DFT results

optB88-vdW predicts that SrRuTeO<sub>6</sub> in P312 (at 20 GPa) has a net magnetic moment μ of 0.22 μ_B/atom.
DFT (r2SCAN) predicts that VGaF<sub>6</sub> (vanadium gallium fluoride) in R-3 (biaxial ε<sub>∥</sub> = +1.5%, (0001) plane) has a net magnetic moment μ of 0.25 μ_B/atom.
DFT (r2SCAN) gives HfZrMoCo in P4mm (on the lattice of HfZrMoRh) a net magnetic moment μ of 0.12 μ_B/atom.
As measured, unstrained Ni0.5Pt0.5 (alloy, Fm-3m) has a saturation moment per atom of 0.22 μB (average moment per atom). DFT (PBEsol) gives PtNi in R-3m (on the lattice of CuNi) a net magnetic moment μ of 0.38 μ_B/atom.
DFT (PBEsol) predicts that MoInO4 in Cmmm has a net magnetic moment μ of 0.17 μ_B/atom.
When unstrained Mn3Ge (D0_22, I4/mmm) is measured, the saturation moment per atom is 0.23 μB (298 K, composition Mn3.4Ge). OFR2 gives hexagonal Mn3Ge in P63/mmc (-1.5% uniaxial strain along [0001]) a net magnetic moment μ of 2.36 μ_B/atom.
r2SCAN+rVV10 predicts that HfTiMnRu in P4mm has a net magnetic moment μ of 0.16 μ_B/atom.
DFT (PBEsol) predicts that MnMoN<sub>2</sub> (manganese molybdenum nitride) in P6<sub>3</sub>/mmc (remark: not the ground state) has a net magnetic moment μ of 0.73 μ_B/atom.
v2-sregTM predicts that Pb2FeWO6 in Fm-3m has a net magnetic moment μ of 0.40 μ_B/atom.
DFT (r2SCAN) gives beta-erbium dihydride in Fm-3m, no. 225 (under biaxial strain of -1% in the (110) plane) a net magnetic moment μ of 0.93 μ_B/atom.
HISS predicts that MoS<sub>2</sub> (molybdenum sulfide) in R-3m (at the lattice parameters of HfS<sub>2</sub>) has a net magnetic moment μ of 0.67 μ_B/atom.
hybrid DFT (HSE06) gives the Mn-Ga-Sn compound MnGaSn in I4mm (biaxial ε<sub>∥</sub> = +1%, (001) plane) a net magnetic moment μ of 0.00 μ_B/atom.
TASK gives NaFeI<sub>4</sub> (sodium iron iodide) in I-4 a net magnetic moment μ of 0.00 μ_B/atom.
DFT (PBEsol) predicts that the Pt-Ni-Li-Au compound Pt<sub>4</sub>Ni<sub>6</sub>LiAu in I4/mmm has a net magnetic moment μ of 0.36 μ_B/atom.
DFT-LDA gives the Co-Al compound CoAl<sub>4</sub> in R-3m a net magnetic moment μ of 0.08 μ_B/atom.
DFT (PBEsol) predicts that MnRh2In in R-3m has a net magnetic moment μ of 0.00 μ_B/atom.